First-principles data

revTPSS predicts that HfO₈Ti₂Zr [Pm, monoclinic] (remark: doubtful: it includes the strain energy of another functional's geometry) has a formation energy of -3.20 eV atom⁻¹.

LDA gives the wurtzite indium(III) arsenide (101̄0) surface (thickness t = 11.1 Å) an ionization potential (IP) of 4.95 eV. Experimentally, InAs (F-43m) has an ionisation energy of 5.42 eV.

HSE06@PBE gives silicon dioxide [P1, triclinic] a calculated maximum bandgap in the neighbourhood of the Fermi energy of 7.543 eV and a calculated highest occupied to lowest unoccupied eigenvalue gap of 7.543 eV. In the lab, SiO2 (α-quartz, P3121) shows a band gap of 8.9 eV.

GGA-PBE gives the (010) face of sinoite (disilicon dinitride oxide) (thickness t = 8.3 Å) an electron affinity of 3.62 eV.

HSE gives the rock-salt lithium chloride (001) surface [Fm3̄m, cubic] (thickness t = 7.7 Å) an ionization potential (IP) of 8.01 eV.

GGA-PBEsol predicts that the CoNi₆ (100) surface [C2/m, monoclinic] (thickness t = 9.9 Å) has a work function of 4.81 eV.

r²SCAN predicts that the (110) surface of zinc-blende GaP [F-43m] (9.7 Å film) has an ionization potential (IP) of 5.61 eV. Measurements on the (110) surface of GaP (F-43m) find an ionisation energy of 6.01 eV ((110) face).

r²SCAN gives a neutral As vacancy in Sr3AsBr3 [Pm-3m] (28-atom cell) an avg. 1NN radial relaxation around the defect (+ outward, − inward) of 0.073 Å and a largest displacement magnitude among host-lattice atoms of 0.073 Å.